Computed values

PBEsol run on wurtzite-stannite Cu2ZnGeS4 (space group Pmn21), +1.6% uniaxial strain along [010] finished: mean atomic volume = 18 Å^3/atom
r2SCAN run on ReFe5Ni (space group R3m) (remark: doubtful) finished: mean atomic volume = 12 Å^3/atom
r2SCAN run on TiV5W2 (space group I4/mmm) finished: mean atomic volume = 14 Å^3/atom
PET-OMAD-S (machine-learned potential) run on NiAs-type aluminium phosphide, -2.25% biaxial strain in the (11-20) plane finished: mean atomic volume = 15 Å^3/atom
r2SCAN run on Mg2LuSbO6 (space group C2/m) finished: mean atomic volume = 12 Å^3/atom
PET-OMAD-S (machine-learned potential) run on Mg2Hg2S3Se (space group R3m) finished: mean atomic volume = 25 Å^3/atom
rigid-ion Morse (force field) run on BaSrTi2O6 (BST 50/50) (space group P4mm), +1.6% biaxial strain in the (001) plane finished: mean atomic volume = 13 Å^3/atom
PBEsol run on MoCrIr6 (space group P4/mmm), -3% uniaxial strain along [100] finished: mean atomic volume = 14 Å^3/atom
SevenNet-0 (machine-learned potential) run on Sc2CrAg (space group P4/mmm) finished: mean atomic volume = 19 Å^3/atom
r2SCAN run on Ti5Sn (space group Cmmm) finished: mean atomic volume = 18 Å^3/atom
HSE06 run on TaCu3 (space group P-6m2) finished: mean atomic volume = 14 Å^3/atom
AM05 run on Ru5Mo3 (space group P4/mmm) finished: mean atomic volume = 14 Å^3/atom
r2SCAN run on Si3Ge7 (space group I-4m2) finished: mean atomic volume = 22 Å^3/atom
r2SCAN+rVV10 run on CuSn3O4 (space group P4mm) finished: mean atomic volume = 16 Å^3/atom
PBEsol run on CrPt3 (space group I4/mmm) finished: mean atomic volume = 14 Å^3/atom [experiment: CrPt3 (Pm-3m): volume 14.52 Å³/atom (diffraction)]
MACE-MPA-0 (machine-learned potential) run on Zr2TiPt4Si4 (space group Immm) finished: mean atomic volume = 16 Å^3/atom